formula  space group  method  result  lab value
Sn2RbCsCl6  P4/mmm  PET-OMAD-S+D3(BJ) (machine-learned potential)  ΔH_f -1.54 eV/atom  -
Rh  Fm-3m  MEAM (force field)  atomic volume 13.7 Å^3/atom  volume = 13.75 Å³/atom (diffraction)